Computed values

wurtzite ZnTe (space group P6₃mc), +1.2% biaxial strain parallel to (0001) | DFT (r2SCAN) | mean atomic volume: 29.1 Å³ per atom [measured: unstrained ZnTe (P63mc): volume 27.59 Å³/atom (diffraction)]